DFT results

1. Sr2CoCuP2 (P-6m2): PET-OMat-S (machine-learned potential) volume 20.5 Å³/atom
2. HfTiSiGe (P2_1/m, No. 11), biaxially strained by +2.4% in the (001) plane: DFT (PBEsol) density of states within about 0.2 eV of the Fermi level 0.376 states/eV per atom, energy relative to the unstrained cell 13.91 meV/atom, mean in-plane stress, positive in tension 5.628 GPa
3. Eu2Ni3 (P-3m1): DFT (PBEsol) density of states within about 0.2 eV of the Fermi level 2.902 states/eV per atom, spin polarisation near the Fermi level 78.76 %, shear modulus (Hill average) 21.00 GPa, Young's modulus (Hill average) 53.43 GPa, elastic constant C11 128.8 GPa, elastic constant C12 45.19 GPa
4. Ti3SbO2 (P-3m1, No. 164), 12 GPa: r²SCAN+SOC volume 12.1 Å³/atom
5. rock-salt AlN, -3% axial strain in the [110] direction: rSCAN (remark: doubtful) mean electron mass 0.37 m_e
6. AuMnS2 (C2/c, No. 15): DFT (PBEsol) volume 16.4 Å³/atom
7. C17H15NO4 (P1, No. 1), 4.5 GPa: HSE06+D3 lattice constant a 5.771 Å, lattice constant b 7.204 Å, lattice constant c 7.394 Å, density 1.697 g/cm³, mean distance to the nearest neighbour 1.118 Å, shortest distance from O to its first shell of neighbours 0.973 Å; vs expt.: C17H15NO4 (P1): a = 6.472, b = 7.728, c = 7.996 Å (single crystal, 293.15 K, single-crystal X-ray diffraction, on the paper's own axes)
8. Cd6S5Se (R3m, No. 160), 1 GPa: DFT (r2SCAN) mean electron mass 0.14 m_e
9. SiH3F2NOS (P-1, No. 2), 0.5 GPa: HSE06+D3 calculated band gap 7.16 eV
10. C2N2Te (Cmce): r²SCAN+D3(BJ) hole mass (harmonic mean over directions) 1.188 m_e
11. Ti3Si4C7 (R3m, No. 160): SOGGA hole mass (harmonic mean over directions) 0.774 m_e
12. NaHoO2 (C2/m, No. 12), P2/m ordered phase, 50% dissimilar pairs: PBEsol+U net moment 1.00 μB/atom
13. CrFe4Rh (F-43m), +1.5% biaxial strain in the (001) plane: PBEsol+DMFT largest lasting moment of a d shell in the paramagnet 1.671 μB, largest instantaneous moment of a d shell 2.759 μB, mass enhancement of the quasiparticles 3.005
14. beta-SnS (Cmcm, No. 63), +1.6% strain along [010], no Poisson relaxation: rev-vdW-DF2 onset of strong absorption (10 per μm) 1.340 eV, reflectance at 589 nm 53.83 %, refractive index at 589 nm 5.236, extinction coefficient at 589 nm 2.545, refractive index at 193 nm 0.939, extinction coefficient at 193 nm 1.948; vs expt.: unstrained SnS (orthorhombic): refractive index = 3.6 (single crystal, infrared, extrapolated to zero wavelength, excluding lattice and free-carrier parts, infrared reflection)
15. C4H4Cl2HgN2 (C2/c, No. 15): DFT (LDA) hole mass (harmonic mean over directions) 1.370 m_e
16. Au12Bi3Sb (Fmm2, No. 42): SevenNet-l3i5 (machine-learned potential) (remark: doubtful: it relaxed to a cell whose proportions differ from the given one's by over 8%) volume 21.5 Å³/atom
17. Sr2CaIrS6 (P2_1/c, No. 14): DFT (PBEsol) calculated band gap 0.00 eV
18. Ga3AlPSb3 (Pmm2, No. 25): DFT (PBEsol) bulk modulus 58 GPa
19. VSSe (Cm, No. 8), FM: vdW-DF2 density of states within about 0.4 eV of the Fermi level 0.397 states/eV per atom, spin polarisation near the Fermi level -47.34 %, largest spin moment on one atom 1.073 μB
20. Cu3POSe3 (Cm, No. 8): hybrid DFT (HSE06) calculated smallest direct gap 1.560 eV
21. Sr4Sb2O (I4mm, No. 107): DFT (PBEsol) bulk modulus 42 GPa
22. PbH4 (C2/c, No. 15): r²SCAN+D3(BJ) volume 15.1 Å³/atom
23. TaNb5C6 (R32, No. 155): DFT (LDA) (remark: doubtful: it includes the strain energy of another functional's geometry) energy of formation -0.43 eV/atom
24. OsC4O4 (Ibam): DFT (LDA) hole mass (harmonic mean over directions) 2.370 m_e
25. W2FePt9 (P4/mmm, No. 123): PET-OMat-S (machine-learned potential) volume 15.4 Å³/atom
26. ScP (Pm-3m, No. 221): DFT (r2SCAN) density 3.577 g/cm³, mean distance to the nearest neighbour 2.839 Å, lattice constant a 3.279 Å, mean distance from the P site to its 8 nearest neighbours 2.839 Å; vs expt.: ScP (NaCl type, Fm-3m): density = 3.365 g/cm³ (powder, x-ray density)
27. MgPt4PdSb (P4/mmm, No. 123), +1.5% (001) biaxial strain, out-of-plane dimension fixed: HSEsol calculated band gap 0.00 eV
28. PtNiCuAl (Pmmm, No. 47): DFT (PBEsol) calculated band gap 0.00 eV
29. BeCd5O6 (P3m1): hybrid DFT (HSE06) volume 15.0 Å³/atom
30. CdTl4P4Se (R3m): DFT (r2SCAN) density 6.743 g/cm³, mean distance to the nearest neighbour 2.601 Å, lattice constant a 4.282 Å, lattice constant c 52.69 Å, mean distance from the Tl site to its 4 nearest neighbours 2.623 Å
31. CrS (P6_3/mmc, No. 194): HSE12s (remark: not the ground state) largest spin moment on one atom 3.465 μB; vs expt.: CrS (C2/c): ordered moment = 3.4 μB (for Cr, 77 K)
32. CrAu2 (I4/mmm, No. 139), +2.4% strain along [001], no Poisson relaxation: DFT (LDA) density of states within about 0.4 eV of the Fermi level 0.734 states/eV per atom, largest spin moment on one atom 3.309 μB, orbital moment of the most magnetic element -0.045 μB, energy relative to the unstrained cell 6.983 meV/atom, uniaxial stress, positive in tension 5.892 GPa